{"formula": "monazite-type lanthanum orthovanadate", "xc": "r2SCAN+rVV10", "crystal density [g/cc]": 5.11, "energy above the lowest-energy combination of other phases [meV/atom]": -167, "cohesive energy of the solid [eV per atom]": 6.73}
{"formula": "ZnGa2GeN4", "sg": "I-42m, no. 121", "xc": "r2SCAN meta-GGA", "calculated VBM–CBM gap [eV]": 2.09, "measured": "ZnGa2GeN4 (alloy, P63mc): band gap 3.02 eV"}
{"formula": "PrSi (praseodymium monosilicide)", "sg": "Pnma, no. 62", "case": "(210) face", "xc": "r2SCAN meta-GGA", "vacuum work function [eV]": 3.34}
{"formula": "SrCaMgP2", "sg": "Cmc21, no. 36", "xc": "G₀W₀@r2SCAN (with r2SCAN's spin-orbit coupling added)", "minimum vertical band gap from one-shot GW with spin-orbit coupling [eV]": 2.50, "calculated G₀W₀+SOC gap difference Eg(direct) − Eg(fundamental) [eV]": 0.28}
{"formula": "LaNb3O9", "sg": "C2/m, no. 12", "xc": "r2SCAN meta-GGA", "calculated VBM–CBM gap [eV]": 2.32, "measured": "LaNb3O9 (perovskite): band gap 3.22 eV"}
{"formula": "In2HfS3", "sg": "P21/m, no. 11", "case": "(10-1) face", "xc": "r2SCAN meta-GGA", "ionization energy [eV]": 4.93}
{"formula": "NaNi(SO4)F", "sg": "C2/c", "xc": "r2SCAN+U", "mean atomic volume [Å³ per atom]": 11.3}
{"formula": "Ta3Te2", "sg": "I4/mmm, no. 139", "xc": "vdW-DF3-opt2", "mean atomic volume [Å³ per atom]": 22.2}
{"formula": "BaSn2P2", "sg": "R-3m, no. 166", "xc": "HSE06 hybrid DFT", "calculated lowest direct bandgap [eV]": 0.19, "calculated band gap including spin-orbit coupling [eV]": 0.15}
{"formula": "Ca3CdO4", "sg": "Cmmm", "xc": "HSE06 hybrid DFT", "HSE06 minimum same-k energy spacing from the lowest conduction band to the next near the conduction band minimum (up to 5 eV) [eV]": 1.66}
{"formula": "ScHf3N4", "sg": "Pm-3m", "case": "dilute P solute", "xc": "r2SCAN meta-GGA", "E_sol(P_N) [eV]": 0.14, "N-site substitutional solution enthalpy of P at solute saturation [eV]": 2.64, "ΔV per P-for-N substitution [Å^3]": 12.2}
{"formula": "HgCdTe2", "sg": "R3m", "case": "(01-18) surface", "xc": "r2SCAN+rVV10", "surface energy γ [J/m^2]": 0.32}
{"formula": "Ag16Ga7SbB8S32", "sg": "P1, no. 1", "case": "non-spin-polarized", "xc": "r2SCANh", "crystal density [g/cc]": 4.73}
{"formula": "HfZnAl2", "sg": "P4/mmm, no. 123", "xc": "r2SCAN meta-GGA", "magnetic moment per atom [μB per atom]": 0.00}
{"formula": "Gd3NCl6", "sg": "P-1, no. 2", "xc": "PBEsol, at the ground state's structure", "estimated depth of the Ce³⁺ 5d level below the conduction band edge [eV]": 0.70}
{"formula": "Ba2InI", "sg": "Cmcm, no. 63", "xc": "HSE06 hybrid DFT", "calculated VBM–CBM gap [eV]": 0.00}